formula	symmetry	case	measured	functional	remark	result
rock-salt TaC	Fm-3m	-	-	PW91	-	density of states within about 0.2 eV of the Fermi energy 0.310 states/eV per atom; ⟨vF⟩ 9.748 10⁵ m/s
Cu	Fm-3m, cubic	-	bulk modulus 137 GPa (300 K)	GGA-PBE	doubtful	K0 146 GPa
CaMg2As2	P-3m1	-	volume 23.26 Å³/atom (diffraction)	r2SCAN+D4	-	volume per atom 23.1 Å³/atom
HfSe4Zr	P21/m, monoclinic	[100] axis strained uniaxially by -1%	-	GGA-PBEsol	-	harmonic mean of the directional hole effective masses 0.274 m_0
MoSeTe	-	sheet, -0.75% uniaxial strain in its plane, at right angles to a shortest lattice vector	-	HSE06@PBE	doubtful	E_vac − E_CBM 3.79 eV
Ta7Ti	P2/m, monoclinic	-	-	SevenNet-0 (machine-learned potential)	-	isotropic shear modulus μ (Hill approximation) 10.14 GPa; Hill Young's modulus EH 29.85 GPa; Poisson's ratio νH in the Hill approximation 0.473; polycrystalline longitudinal sound velocity 3.603 km/s; shear sound speed (polycrystalline) 0.821 km/s; Debye temperature from elastic constants 106.3 K
AlCuMo2O8	P2, monoclinic	-	-	r²SCAN	-	E_f -2.18 eV atom⁻¹
MgN2Si	P3m1, trigonal	-	MgN2Si (Pna21): smallest direct gap 6.35 eV (film, optical transmittance)	RPBE	-	theoretical direct gap Eg,dir 1.263 eV
BaO6SrTi2	P4mm, tetragonal	-	BaO6SrTi2 (alloy, Pm-3m): smallest direct gap 3.96 eV (film, optical transmittance)	LAK	-	theoretical direct gap Eg,dir 2.990 eV
HfO6Pb2Ti	R3m, rhombohedral	(11-20) in-plane biaxial strain of +1.5%, no out-of-plane cell relaxation	-	GGA-PBEsol	-	CBM effective mass 1.18 m_0
YTaO4	I-4m2	on the lattice of ScTaO4	unstrained YTaO4 (phase not stated): optical gap 5.2 eV (luminescence excitation spectrum)	vdW-DF2	-	theoretical band-gap energy 2.45 eV
NiCu	Cmmm	-	-	GGA-PBE	-	volume per atom 11.4 Å³/atom
monoclinic O6Sr2WZn	-	[010] axis strained uniaxially by +0.75%	-	optB88-vdW	-	theoretical band-gap energy 3.15 eV
Al2AsP	R3m, rhombohedral	-	-	PET-MAD-S 1.6 (machine-learned potential)	-	K0 73 GPa
Ti6VC2N5	R3m	+1% biaxial strain in the (0001) plane	-	GGA-PBE	-	density of states within about 0.4 eV of the Fermi energy 0.398 states/eV per atom
CoNiSi4	R-3m, rhombohedral	(10-10) plane strained biaxially by +1%	-	LDA	-	theoretical band-gap energy 0.00 eV
AlB7P8	P-6m2, hexagonal	-	-	LDA	doubtful: it includes the strain energy of another functional's geometry	E_f 0.15 eV atom⁻¹
InN6Sc4Y	Amm2, orthorhombic	(001) plane strained biaxially by +1.2%	-	vdW-DF-cx	-	theoretical direct gap Eg,dir 1.023 eV
Al3LuO6	R3, rhombohedral	[1-100] axis strained uniaxially by +0.8%	-	GGA-PBE	-	E_strain 0.540 meV atom⁻¹; axial stress under uniaxial loading (tensile positive) 2.124 GPa
Ba2FeNbO6	P4/mmm	+1.6% biaxial strain in the (110) plane, other dimensions held	-	CHGNet 0.3.0 (machine-learned potential)	-	E_strain 6.082 meV atom⁻¹; mean in-plane stress σ∥ (positive = tensile) 4.350 GPa
S2W	Pa-3, cubic	-	S2W (P63/mmc): Young's modulus 302.4 GPa (monolayer)	rev-vdW-DF2	-	density of states within about 0.4 eV of the Fermi energy 1.035 states/eV per atom; isotropic shear modulus μ (Hill approximation) 59.80 GPa; Hill Young's modulus EH 158.8 GPa; ΔE relative to 2H 655.0 meV atom⁻¹; Poisson's ratio νH in the Hill approximation 0.328; polycrystalline longitudinal sound velocity 5.396 km/s
SeTeW	P-6m2, hexagonal	-	-	LDA	doubtful	harmonic mean of the directional hole effective masses 0.595 m_0
FLi	Fm-3m, cubic	P = 5 GPa	FLi (NaCl structure, Fm-3m) at ambient pressure: band gap 13.6 eV	HSE06@PBE	-	theoretical band-gap energy 12.18 eV
HfN4TiZr2	Pmm2, orthorhombic	[100] axis strained uniaxially by -0.75%	-	GGA-PBE	-	unit-cell edge length a 3.162 Å; cell length b 4.519 Å; length of lattice vector c 6.394 Å; crystallographic density Dx 8.448 g/cm^3; average nearest-neighbour interatomic distance 2.217 Å; shortest bond length from Ti to its first coordination sphere 2.183 Å
WMo3S8	P-6m2	+0.5% biaxial strain in the (0001) plane	-	LAK	-	theoretical direct gap Eg,dir 1.654 eV
IrCu2	P-3m1	-4.5% biaxial strain in the (0001) plane, other dimensions held	-	GGA-PBE	-	average nearest-neighbour interatomic distance 2.505 Å; shortest bond length from Cu to its first coordination sphere 2.486 Å; longest center-to-vertex distance in the Cu coordination polyhedron 2.636 Å
InGaPAs	R3m	+1.5% uniaxial strain along [11-20]	-	MACE-MPA-0 (machine-learned potential)	-	E_strain 1.315 meV atom⁻¹; axial stress under uniaxial loading (tensile positive) 1.109 GPa
AlAs2B3N2	P3m1, trigonal	-	-	rSCAN	-	density of states within about 0.2 eV of the Fermi energy 0.023 states/eV per atom
Al5As2GaN4	P3m1, trigonal	(0001) plane strained biaxially by -1.5%	-	GGA-PBE	-	strain perpendicular to the (0001) plane 0.863 %
AlGa2InO6	R3, rhombohedral	-	-	MACE-MPA-0 (machine-learned potential)	-	isotropic shear modulus μ (Hill approximation) 84.92 GPa; Hill Young's modulus EH 220.7 GPa; single-crystal elastic constant C11 334.8 GPa; single-crystal elastic constant C12 148.6 GPa; single-crystal elastic constant C13 103.8 GPa; single-crystal elastic constant C33 284.6 GPa
GaIn3O6	R3, rhombohedral	(0001) plane strained biaxially by -0.75%	-	PET-OMat-S (machine-learned potential)	-	volume per atom 12.3 Å³/atom
monoclinic AlNbO4	-	(001) plane strained biaxially by -1.5%	-	GGA-PBEsol	-	theoretical band-gap energy 3.55 eV